Calculated properties

cubic Fe3Rh (Fm-3m, no. 225)
functional: r2SCAN
atomic volume: 12.6 Å³ per atom

rhombohedral CuNbCl6 (R3, no. 146)
functional: r²SCAN+D4
atomic volume: 24.6 Å³ per atom

monoclinic K2MgTiO4 (P2/m, no. 10)
functional: HSE06
atomic volume: 12.4 Å³ per atom

trigonal phosphorus triiodide (P31m, no. 157)
functional: rev-vdW-DF2
atomic volume: 43.9 Å³ per atom

Sr2CdZnO4 (Cm)
functional: r2SCAN
atomic volume: 14.4 Å³ per atom

hexagonal ordered Ba0.5Sr0.5Pt (P-6m2, no. 187)
functional: r²SCAN+rVV10
atomic volume: 28.5 Å³ per atom

monoclinic CsAlAs2O7 (P2_1/c, no. 14)
functional: r²SCAN+rVV10
atomic volume: 14.4 Å³ per atom

trigonal NaMg2Pd2Pt (P-3m1, no. 164)
functional: r2SCAN
atomic volume: 16.0 Å³ per atom

cubic LuPd2Zn (Fm-3m, no. 225)
functional: r2SCAN
atomic volume: 16.9 Å³ per atom

orthorhombic niobium dioxide bromide (Ama2, no. 40)
functional: r²SCAN+rVV10
atomic volume: 17.3 Å³ per atom

orthorhombic NaLiMoO4 (I2_12_12_1, no. 24), no spin
functional: r2SCAN
atomic volume: 13.0 Å³ per atom

rhombohedral sodium hexafluoroaluminate (R3, no. 146)
functional: PBEsol
atomic volume: 12.2 Å³ per atom
experiment: Na3AlF6 (P21/c): volume = 11.79 Å³/atom (295 K, diffraction)

orthorhombic K2HgTiO4 (Amm2, no. 38)
functional: r2SCAN
atomic volume: 16.1 Å³ per atom

tetragonal LiAgHgI4 (I-4, no. 82)
functional: r²SCAN+rVV10
atomic volume: 35.9 Å³ per atom

orthorhombic Cs2PbO3 (Cmcm, no. 63)
functional: r2SCAN
atomic volume: 22.6 Å³ per atom

K2GeSiSe4 (I-42m)
functional: r²SCAN+rVV10
atomic volume: 26.8 Å³ per atom